{"compound": "Fe2Co2PtNi3", "space_group": "P4mm", "method": "MACE-MPA-0 (machine-learned potential)", "GH [GPa]": 91.01, "E_Hill [GPa]": 236.4, "elastic stiffness c11 [GPa]": 278.8, "elastic stiffness c12 [GPa]": 156.8, "elastic stiffness c13 [GPa]": 159.3, "elastic stiffness c33 [GPa]": 256.7}
{"compound": "cubic LiNa3O2", "space_group": "Pn-3m", "method": "PBEsol+D3(BJ)", "remark": "doubtful", "reciprocal of the direction-averaged inverse hole effective mass [mₑ]": 1.442}
{"compound": "InB5N6", "space_group": "P-62m", "system": "at 2 GPa", "method": "r²SCAN+D3(BJ)", "average electron effective mass [mₑ]": 0.36}
{"compound": "rhombohedral NiCoSi4", "space_group": "R-3m", "system": "biaxial ε∥ = +3%, (0001) plane", "method": "vdW-DF-cx", "electronic density of states near the Fermi level (within about 0.2 eV) [states/eV per atom]": 0.220, "elastic strain energy [meV/atom]": 22.62, "⟨σ∥⟩ (tension positive) [GPa]": 8.680}
{"compound": "tungsten diselenide", "system": "two-dimensional (2D) nanosheet", "method": "DFT-r2SCAN", "reciprocal of the direction-averaged inverse hole effective mass [mₑ]": 0.432}
{"compound": "orthorhombic Al2In2PAs3", "space_group": "Pmm2", "method": "DFT-PBEsol", "calculated density [g/cm^3]": 4.533, "average nearest-neighbor distance [angstrom]": 2.469, "a-axis lattice constant [angstrom]": 4.124, "b [angstrom]": 8.224, "c [angstrom]": 5.825, "mean distance between the arsenic site and the 4 closest atoms [angstrom]": 2.542}
{"compound": "rhombohedral HgCdAsI", "space_group": "R3m", "system": "biaxial ε∥ = -2%, (0001) plane", "method": "DFT (LDA)", "a-axis lattice constant [angstrom]": 4.349, "c [angstrom]": 22.55, "calculated density [g/cm^3]": 6.944, "average nearest-neighbor distance [angstrom]": 2.615, "shortest center-to-vertex distance in the Cd coordination polyhedron [angstrom]": 2.517, "maximum first-shell bond length around cadmium [angstrom]": 2.517}
{"compound": "Ca3NAs", "space_group": "Pnma", "method": "DFT-PBEsol", "cell volume per atom [A^3/atom]": 21, "experimental value": "volume 21.45 Å³/atom (diffraction)"}
{"compound": "anatase-type tin dioxide", "method": "PBE0+D3(BJ)-ATM", "computed lowest direct band-gap energy E_dir [eV]": 4.430, "experimental value": "SnO2 (P42/mnm): band gap 3.6 eV (300 K, optical)"}
{"compound": "monoclinic InBi3SeTe5", "space_group": "Cm", "method": "PET-OMAD-S (machine-learned potential)", "bulk elastic modulus [GPa]": 32}
{"compound": "trigonal FeCo3", "space_group": "P-3m1", "method": "PET-OMat-S (machine-learned potential)", "remark": "without LO-TO splitting", "maximum zone-center phonon frequency (no LO-TO splitting) [1/cm]": 272}
{"compound": "orthorhombic yttrium tantalate", "space_group": "Imm2", "method": "PET-OMAD-S (machine-learned potential)", "energy relative to the Pmn21 ordering [meV/atom]": -0.919}
{"compound": "hexagonal MoSSe", "space_group": "P-6m2", "method": "PBE+rVV10L", "cell volume per atom [A^3/atom]": 19}
{"compound": "SnGeSb4Se4Te4", "system": "sheet", "method": "DFT-PBEsol", "computed band gap [eV]": 0.2}
{"compound": "AlGaHfMoO8", "space_group": "Cm", "method": "DFT-r2SCAN", "a-axis lattice constant [angstrom]": 12.47, "b [angstrom]": 3.804, "c [angstrom]": 6.493, "calculated density [g/cm^3]": 5.644, "average nearest-neighbor distance [angstrom]": 1.848, "lattice angle β of the conventional cell [°]": 107.5}
{"compound": "hcp hafnium", "method": "DFT-PBE", "cell volume per atom [A^3/atom]": 22, "experimental value": "volume 22.35 Å³/atom (diffraction)"}
{"compound": "tetragonal Zn4PbS5", "space_group": "I-4m2", "method": "B3LYP", "computed band gap [eV]": 2.3}
{"compound": "trirutile-type Al2TeO6", "method": "DFT-PBE", "cell volume per atom [A^3/atom]": 10}
{"compound": "tetragonal CrLi2F6", "space_group": "P4_2/mnm", "system": "+0.5% strain applied along the [001] axis", "method": "DFT-PBEsol", "largest local magnetic moment (spin contribution) [μB]": 1.918, "elastic strain energy [meV/atom]": -0.026, "longitudinal stress in uniaxial tension (+) or compression (−) [GPa]": 0.464}
{"compound": "trigonal LiNa2F3", "space_group": "P-3m1", "method": "PET-OMAD-S (machine-learned potential)", "remark": "without LO-TO splitting", "maximum zone-center phonon frequency (no LO-TO splitting) [1/cm]": 495}
{"compound": "trigonal GaScSb2", "space_group": "P3m1", "method": "SCAN", "cell volume per atom [A^3/atom]": 32}
{"compound": "hexagonal InScO3", "space_group": "P6_3/mmc", "method": "optB88-vdW", "computed band gap [eV]": 2.1}
{"compound": "cubic PdIr3", "space_group": "Pm-3m", "method": "PET-OMat-S (machine-learned potential)", "GH [GPa]": 125.9, "E_Hill [GPa]": 329.3, "elastic stiffness c11 [GPa]": 410.7, "elastic stiffness c12 [GPa]": 224.2, "elastic stiffness c44 [GPa]": 153.8, "Poisson's ratio νH in the Hill approximation": 0.308}
{"compound": "Zr6AlSiC4", "space_group": "P-6m2", "method": "PET-OMat-S (machine-learned potential)", "minimum optical phonon frequency ω_min at the Γ point (imaginary modes negative) [1/cm]": 54.92}